compound	symmetry	case	theory	result	experimental value
ordered Hf0.5Ti0.5S2	Pc	-	DFT-PBE	volume 19.3 Å³/atom	-
ordered In0.5Ga0.5Se	R3m	-	HSE06@PBE	calculated smallest direct gap 0.776 eV	-
δ′-dititanium nitride	I4_1/amd	-2% biaxial strain in the (100) plane	DFT-PBEsol	volume 12.0 Å³/atom	unstrained Ti2N (I41/amd): volume 12.58 Å³/atom (diffraction)
Ti2NbMoC4	R3m	-	MACE-MPA-0 (machine-learned potential)	volume 10.5 Å³/atom	-